Simulation summary

Q: What does GLLB-SC give for cubic Ba2 O6 Pb1 Ti1 [Fm3̄m] (+1% isotropic strain within the (001) plane) (remark: doubtful)?
A: The hole eff. mass (directional harmonic avg.) is 1.563 m0.

Task: estimate the GGA-PBEsol result for Al4SiGeS10 [P1].
Answer: formation energy per atom -0.76 eV/atom

Q: What does HSEsol give for CoAsS [Pca21]?
A: The theoretical minimum direct band gap is 2.033 eV.

Task: estimate the rVV10 result for triclinic C₁₀H₆F₆N₂O₂ [P1̄] (external pressure of 2 GPa).
Answer: volume 9.0 Å3/atom
Experimentally, C10H6F6N2O2 (P-1) at ambient pressure has a volume of 10.64 Å³/atom (294 K, diffraction).

Task: estimate the HSE result for tetragonal B2 Fe1 Hf1 Ir1 [I4̄m2] (remark: without LO-TO splitting).
Answer: highest phonon wavenumber at q = 0 (without LO–TO splitting) 627 cm⁻¹

Task: estimate the rev-vdW-DF2 result for rhombohedral O3 Pb1 Sn1 [R3̄].
Answer: theoretical minimum direct band gap 2.781 eV
Experimentally, O3 Pb1 Sn1 (Fd-3m) has a band gap of 2.8 eV (powder, UV-vis diffuse reflectance).

Q: What does WC give for orthorhombic Cr1 Ti5 [Cmmm]?
A: The electronic density of states near the Fermi level (within about 0.2 eV) is 1.278 states/eV per atom.

Q: What does BEEF-vdW give for trigonal In2 Mg2 S3 Te2 [P3̄m1]?
A: The hole eff. mass (directional harmonic avg.) is 0.291 m0.